Q: What does MACE-MPA-0 (machine-learned potential) give for S₄SnZr [Imma, orthorhombic]?
A: The bulk modulus is 40 GPa.

Task: estimate the RPBE result for B2 MgY (started as CsCl type).
Answer: bulk modulus 40 GPa
Experimentally, it has a bulk modulus of 42 GPa (Voigt average from measured stiffnesses).

Task: estimate the PET-OMat-S+D3(BJ) (machine-learned potential) result for A-type O₃Sc₂.
Answer: shear modulus (Hill average) 38.64 GPa, Young's modulus (Hill average) 108.1 GPa, elastic constant C11 290.3 GPa, elastic constant C12 167.3 GPa, elastic constant C13 129.3 GPa and elastic constant C33 207.7 GPa
Experimentally, O3Sc2 (Ia-3) has a Young's modulus of 221 GPa. Experimentally, O3Sc2 (cubic, Ia-3) has a shear modulus of 90 GPa (293 K).

Q: What does GGA-PBE give for CoPdSi₂ [P2₁/m, monoclinic] (+3.6% shear strain between [100] and [010])?
A: The mean distance to the nearest neighbour is 2.317 Å, the shortest distance from Pd to its first shell of neighbours is 2.428 Å and the longest distance from Pd to its first shell of neighbours is 2.904 Å.

Task: estimate the WC result for a two-dimensional crystal of NbSe₂ (-0.75% biaxial strain in its plane).
Answer: density of states within about 0.2 eV of the Fermi level 0.860 states/eV per atom

Task: estimate the AM05 result for ordered In₀.₅Al₀.₅N [P3m1, trigonal] (+1.5% biaxial strain in the (0001) plane).
Answer: electron effective mass 0.14 m_e

Task: estimate the GGA-PBEsol result for Co₂PdPt [Cmmm, orthorhombic] (no spin).
Answer: density of states within about 0.4 eV of the Fermi level 2.307 states/eV per atom

Q: What does rev-vdW-DF2 give for MoTe₄Ti [P-3m1, trigonal]?
A: The volume is 26 Å³/atom.

Q: What does rev-vdW-DF2 give for SnSe [F-43m]?
A: The formation energy is -0.2 eV/atom.
In the lab, SnSe (Pnma) shows a formation enthalpy of -21.5 kcal/mol (298 K).

Task: estimate the HSEsol result for S₂Zr [P-3m1, trigonal].
Answer: computed smallest direct gap 2.232 eV

Task: estimate the DFT-LDA result for GaNd₂O₆Sc [P4/mmm, tetragonal] (at 10 GPa).
Answer: magnetic moment 0.6 μB/atom

Q: What does GGA-PBE give for Ti2WMoSi4 [Pmm2] (+3% biaxial strain in the (001) plane)?
A: The density of states within about 0.2 eV of the Fermi level is 0.429 states/eV per atom.

Q: What does HSE06@PBE give for Ca₄OPSb [I4mm, tetragonal] (on the lattice of Ca4AsSbO)?
A: The computed band gap is 2.0 eV.

Q: What does GGA-PBEsol give for Pb2ZrTiO6 [P4mm] (-1.5% biaxial strain in the (001) plane)?
A: The lattice constant a is 5.545 Å, the lattice constant c is 4.382 Å, the density is 8.006 g/cm³, the mean distance to the nearest neighbour is 2.024 Å, the shortest distance from O to its first shell of neighbours is 1.751 Å and the longest distance from O to its first shell of neighbours is 2.067 Å.

Q: What does MACE-MPA-0 (machine-learned potential) give for Cd₆Se₅Te [Cm, monoclinic]?
A: The shear modulus (Hill average) is 13.22 GPa, the Young's modulus (Hill average) is 35.56 GPa, the Poisson's ratio (Hill average) is 0.345, the longitudinal speed of sound in a polycrystal is 3.250 km/s, the transverse speed of sound in a polycrystal is 1.581 km/s and the elastic Debye temperature is 167.8 K.

Q: What does r²SCAN give for N₇Sc₄Y₃ [C2/m, monoclinic] (C2/m order with 48% unlike pairs)?
A: The formation energy is -2.1 eV/atom.